Simulation summary

compound  space group  system  lab value  functional  remark  result
Sc2O3  R-3c  As substituting for O, 1 in 24  -  r2SCAN  -  ΔE_sub 9.07 eV
dhcp Al (10-10) surface  -  t_film = 12.4 Å  Al (Fm-3m): mean surface energy 0.98 J/m² (crystal-vapor)  PBE  -  surface energy 0.84 J m-2
ordered Sb2Se0.5S2.5  -  nanosheet  -  PBE+D3  doubtful  electron affinity 5.23 eV
Al6C3N2  No. 166  Cl-for-N substitution, substitution level 1/6  -  WC  doubtful: the moment doesn't fit the electron count, so bands are partly filled on this k-mesh  net spin magnetisation per cell 0.998 Bohr magnetons; max. atomic spin moment ms 0.032 Bohr magnetons
AlGaNAs  No. 160  neutral N vacancy defect, supercell size: 28 atoms  -  PBEsol  -  mean radial shift ⟨Δr⟩ of the defect's first neighbours (negative if inward) -0.159 Å; maximum atomic displacement in the host lattice 1.600 Å
GeSb2Se4  -  neutral Sb vacancy defect (site 2 of 2) in a sheet, supercell size: 28 atoms  -  vdW-DF-C09  doubtful  electron work function 5.85 eV
RuNbO4  Cmmm  -  -  PBE  -  electronic density of states near the Fermi level (within about 0.4 eV) 0.653 states/eV per atom
Al4ZnMgO8  No. 216  -  -  MS2  -  orientationally averaged effective hole mass (harmonic average) 1.062 m₀
Ti6Hf2CN7  No. 139  neutral N vacancy defect (site 2 of 3), supercell size: 32 atoms  -  PBEsol  -  electronic density of states near the Fermi level (within about 0.4 eV) 0.379 states/eV per atom
InAgSe2 (100) surface  No. 129  t_film = 5.9 Å  bulk InAgSe2 (chalcopyrite, I-42d): band gap 1.24 eV (direct)  PBE  -  calculated band gap 0.00 eV
Cu3TeS3Cl  R3m  neutral Te vacancy, 32-atom cell, from the pure elements  -  r2SCAN  -  E_f 1.76 eV
Janus SnSSe  P3m1  sheet, 5 layers  -  HSE06@PBE  doubtful  electron affinity 5.93 eV
Ti3CN2 (001) surface  No. 71  t_film = 9.0 Å  -  WC  -  calculated band gap 0.00 eV
NiCo2Fe  No. 119  -  -  PBEsol  -  electronic density of states near the Fermi level (within about 0.4 eV) 0.923 states/eV per atom; spin polarization near EF -51.46 %; max. atomic spin moment ms 2.603 Bohr magnetons
body-centered cubic Mo  -  -  shear modulus 122 GPa (bcc), Young's modulus 317 GPa (bcc, 293 K), C11 441 GPa (bcc, single crystal, 300 K, adiabatic), C12 176 GPa (single crystal, 293 K, ultrasonic), C44 109 GPa (body-centered cubic, quoted earlier experiment)  PBE  -  electronic density of states near the Fermi level (within about 0.4 eV) 0.650 states/eV per atom; Hill shear modulus 118.0 GPa; Hill-averaged Young's modulus 307.4 GPa; second-order elastic constant C11 461.3 GPa; second-order elastic constant C12 159.2 GPa; second-order elastic constant C44 99.94 GPa
MoNbZr2C4  No. 2  N-for-C substitution (next to 2 Mo, 1 Nb and 3 Zr), substitution level 1/16  -  PBE  -  ΔE_sub -1.32 eV